First-principles data

sillenite-type Bi12GeO20, based on the r2SCAN crystal structure by r²SCAN with independent particles and G0W0's gap, where absorption reaches 1 per μm (remark: by direct transitions alone, 0.35 eV above the indirect gap) → theoretical optical band gap 4.18 eV; vs lab value: band gap = 3.25 eV (optical)
Cr2 Mg1 O4 (Fd-3m, No. 227) by BLYP → unit-cell edge length a 8.460 Å; vs lab value: a = 8.32 Å (H1_1 (spinel type), diffraction)
chalcocyanite (CuSO4) by BLYP → static ε_r 12.1; vs lab value: static permittivity = 10.3 (293 K, anhydrous)
S3 Ta1 Tl1 (Pnma, No. 62) by B3LYP → formation energy from the elements -0.98 eV per atom
Ba2BiFeS5 (Pnma) by PBE+U (remark: in its own antiferromagnetic order) → net magnetic moment μ 0.00 μB per atom
cubic Cs2AgBiCl6 by r²SCAN0 → theoretical bandgap energy 3.83 eV; vs lab value: band gap = 2.77 eV (double perovskite)
B3 Ca5 F1 O9 (Cm, No. 8) by rev-vdW-DF2 → volume 12.6 A^3/atom; vs lab value: volume = 12.59 Å³/atom (diffraction)
BaFe12O19 (P63/mmc) by LAK → volume 11.1 A^3/atom; vs lab value: volume = 10.75 Å³/atom (diffraction)
CsCl-type CsI (Pm-3m, No. 221) by PBE0 → bulk modulus B 10 GPa; vs lab value: bulk modulus = 12.9 GPa (cesium chloride, single crystal, from stiffness constants)
LiInS2 (Pna21) by HSE → theoretical bandgap energy 3.35 eV; vs lab value: band gap = 3.59 eV (298 K)
B27 TiSi by BEEF-vdW → volume 14.8 A^3/atom
Ba3 Dy2 P4 S16 (Pbcn, No. 60) by vdW-DF3-opt2 → volume 24.3 A^3/atom; vs lab value: volume = 24.72 Å³/atom (293 K, diffraction)
δ-TiH2 (Fm-3m, No. 225) by r²SCAN → net magnetic moment μ 0.08 μB per atom
diamond-cubic Ge (Fd-3m) by HSE → transverse optical phonon frequency at the Γ point 303 cm-1, LO phonon frequency at Γ 303 cm-1; vs lab value: zone-centre TO phonon = 9.12 THz (diamond), zone-centre LO phonon = 37 meV (300 K)
Mn15Si26 (I-42d) by rev-vdW-DF2 → formation energy from the elements -0.42 eV per atom
Bi2 Cl8 Hg3 S2 (C2/m, No. 12) by r²SCAN, corrected for spin-orbit coupling → formation energy from the elements -0.83 eV per atom